Simulation summary

AM05 gives the point defect V_Sc^{0} (site 2 of 2) in ordered ScSe0.5S0.5 (space group #160) (supercell of 52 atoms) (remark: doubtful: the average over energy may be far from the value at the Fermi level itself, and can even change the other way) a density of electronic states g(E) within roughly 0.4 eV on either side of the Fermi level of 0.359 states/eV per atom. GGA-PBEsol predicts that intermetallic Ta2Sn (space group #139) has a density of electronic states g(E) within roughly 0.2 eV on either side of the Fermi level of 0.455 states/eV per atom and an average electron speed at the Fermi level of 4.975 10⁵ m/s. DFT-LDA predicts that a freestanding sheet of HfZrS3Se (space group #12) (thickness of 3 layers) has a theoretical min. direct gap of 0.648 eV. vdW-DF gives the (10-10) surface plane of intermetallic Ta6Nb (space group #148) (10.6 Å thick film) a density of electronic states g(E) within roughly 0.2 eV on either side of the Fermi level of 1.266 states/eV per atom. GGA-PBEsol predicts that the (100) surface of BaAg2BSe4 (space group I-42m) (6.8 Å film) has a density of electronic states g(E) within roughly 0.2 eV on either side of the Fermi level of 0.452 states/eV per atom. r2SCAN meta-GGA gives Ca3FeN3 (space group Cmcm) a unit cell dimension a of 8.560 Å, a b-axis length of 9.966 Å, a c-axis length of 4.991 Å, a ρ of 3.402 g/cc, an avg. NN distance rNN of 2.047 Å and a min. internuclear distance of 1.800 Å. rev-vdW-DF2 predicts that Nb substituting for Ta in TaPt9Cu2 (space group P4/mmm) (1 in 4) (remark: doubtful: it includes the strain energy of another functional's geometry) has a substitution energy E_sub of 0.4 eV. DFT-LDA gives the point defect Se_Pb^{0} in MgPb2S2Se (space group #164) (supercell of 24 atoms) a theoretical largest energy gap near the Fermi level of 0.413 eV and a theoretical gap between the highest occupied and lowest unoccupied levels of 0.413 eV. HSE06+D3 predicts that H2HgNBr (space group #51) has a K0 of 30 GPa. HSE03 gives the (0 1 0) surface plane of intermetallic NbPd2 (space group #71) (7.8 Å thick film) a work function of 4.3 eV. MACE-MPA-0 (machine-learned potential) gives the (11-20) surface plane of scandium carbide (Sc5C) (space group #166) (4.9 Å thick film) a γ_surf of 1.3 J m⁻². DFT-LDA gives the point defect Nb_Ta in tantalum cobalt silicide (TaCoSi) (space group #216) (1-in-8 replacement) (remark: doubtful: it includes the strain energy of another functional's geometry) a substitution energy E_sub of 0.0 eV. HISS+SOC predicts that the (1 1 0) surface plane of ordered PbS0.5Se0.5 (space group #141) (4.2 Å thick film) has a theoretical min. direct gap of 2.306 eV. As measured, bulk PbS0.5Se0.5 (alloy, Fm-3m) has a band gap of 0.33 eV (300 K). mBEEF predicts that the (1 0 0) surface plane of Rb2AgPS4 (space group #2) (11.5 Å thick film) (remark: doubtful: it includes the strain energy of another functional's geometry) has a γ_surf of 0.2 J m⁻². GGA-PBEsol gives the point defect As_Te (6-fold site) in cesium yttrium zinc telluride (CsYZnTe3) (space group #63) (1-in-18 replacement) a substitution energy E_sub of 1.6 eV. N12 predicts that zirconium tin silicide (Zr3SnSi) (space group #65) has a density of electronic states g(E) within roughly 0.4 eV on either side of the Fermi level of 0.743 states/eV per atom. HSE06 hybrid DFT gives the (110) surface of La5Ag3 (space group P4/mmm) (8.0 Å film) a density of electronic states g(E) within roughly 0.2 eV on either side of the Fermi level of 0.759 states/eV per atom. rVV10 predicts that Ge substituting for As in AsOF (space group P21/c) (1 in 8) has a substitution energy E_sub of 0.6 eV. MACE-MPA-0 (machine-learned potential) gives the point defect Ta_La in intermetallic LaAu5 (space group #191) (1-in-6 replacement) a substitution energy E_sub of 3.9 eV. DFT-LDA gives quadruple perovskite NaCu3V4O12 a density of electronic states g(E) within roughly 0.4 eV on either side of the Fermi level of 0.353 states/eV per atom. GGA-PBEsol gives the point defect Al_Cd (site 1 of 5) in cadmium zinc sulfide (Cd5ZnS6) (space group #6) (1-in-20 replacement) (remark: doubtful) a substitution energy E_sub of 0.0 eV. SevenNet-l3i5 (machine-learned potential) predicts that intermetallic IrCo2AgAl4 (space group #166) has a softest optical mode frequency at q = 0 (negative if unstable) of 70.93 cm^-1. PET-OMat-S+D3(BJ) (machine-learned potential) gives the point defect V_Zn^{0} in copper zinc tin oxide (Cu2ZnSnO4) (space group #12) (32-atom supercell, referenced to the pure elements) a defect formation energy of 3.7 eV. GGA-PBEsol gives intermetallic MgTiIrGa (space group #216) (remark: without LO-TO splitting) a highest phonon wavenumber at q = 0 (without LO–TO splitting) of 340 cm^-1. vdW-DF-cx gives the point defect Ir_Rh in cadmium rhodium oxide (CdRh2O4) (space group #141) (1-in-8 replacement) a substitution energy E_sub of 0.8 eV. PBEsol+D3(BJ) predicts that the point defect Br_Cl in LuH2O2Cl (space group #62) (1-in-8 replacement) (remark: doubtful: it includes the strain energy of another functional's geometry) has a substitution energy E_sub of 0.5 eV. r2SCAN meta-GGA gives plutonium telluride (PuTe2) (space group #129) a density of electronic states g(E) within roughly 0.2 eV on either side of the Fermi level of 0.842 states/eV per atom, a degree of spin polarisation around EF of 84.28 % and a largest local magnetic moment (spin contribution) of 5.152 μ_B. GGA-PBEsol gives Hf substituting for Sc in ScBiO4 (space group Cmmm) (1 in 4) a theoretical largest energy gap near the Fermi level of 1.975 eV and a theoretical gap between the highest occupied and lowest unoccupied levels of 0.000 eV. r2SCAN meta-GGA predicts that the point defect V_Te^{0} in hafnium telluride (Hf3Te) (space group #1) (supercell of 32 atoms) has a density of electronic states g(E) within roughly 0.4 eV on either side of the Fermi level of 0.662 states/eV per atom. HSE06 hybrid DFT predicts that the (100) surface of TiTa2Ge2 (space group P4/mbm) (10.1 Å film) has a work function of 4.3 eV. HSEsol gives the point defect Ga_Mg^{0} (12-fold site) in ordered Mg0.75Zn0.25Ga (space group #2) (supercell of 32 atoms) a density of electronic states g(E) within roughly 0.4 eV on either side of the Fermi level of 0.303 states/eV per atom. r2SCAN meta-GGA predicts that the point defect Pb_As in strontium arsenide (SrAs) (space group #187) (Pb doping level: 4.17%) has a unit cell dimension a of 4.873 Å, a c-axis length of 6.119 Å, an average distance from the dopant site to its nearest neighbor of 2.943 Å and a change in average atomic volume of 1.140 %.